Calculated properties

Within AM05, Li1 Na1 S2 Zn1 in P3m1, trigonal (+1.5% isotropic strain within the (0001) plane) is found to have a computed minimum vertical band gap of 1.745 eV. As measured, unstrained Li1 Na1 S2 Zn1 (alloy, P-3m1) has a band gap of 3.41 eV (UV-Vis transmission).
Ag1 Br6 Cu1 in R-3, rhombohedral was studied in SevenNet-l3i5 (machine-learned potential) (remark: doubtful: it relaxed to a cell whose proportions differ from the given one's by over 8%), where its lowest optical phonon frequency at Γ (imaginary shown as negative) equals 22.63 cm⁻¹.
Ag1 Bi1 Te2 in I-42d, tetragonal was studied in GGA-PBEsol, where its ΔE_f equals 0.02 eV atom⁻¹.
Within optB88-vdW, Ta3Ag in Cmmm (at 8 GPa) is found to have a density of states within about 0.2 eV of the Fermi energy of 0.760 states/eV per atom and a ⟨v_F⟩ of 4.231 10⁵ m/s.
Within HSE06+D3, thiourea (CH4N2S) phase VI in Pnma (at 6 GPa) is found to have a conduction-band effective mass of 1.49 m₀.
Rh2CuAl in P2/m (on the lattice of Ni2CuAl) was studied in LDA, where its density of states within about 0.2 eV of the Fermi energy equals 0.495 states/eV per atom.
Within r²SCAN, rhombohedral Lu₆MoO₁₂ is found to have a ΔE_f of -3.57 eV atom⁻¹.
Fe3 Sn2 in R-3m, rhombohedral (+1.5% isotropic strain within the (0001) plane) was studied in r²SCAN, where its density of states within about 0.2 eV of the Fermi energy equals 0.478 states/eV per atom, its degree of spin polarisation around E_F equals -20.32 % and its largest local spin magnetic moment μ_spin equals 2.503 Bohr magnetons. As measured, unstrained Fe3 Sn2 (rhombohedral, R-3m) has an ordered moment of 2.02 μB (for Fe, 4.2 K).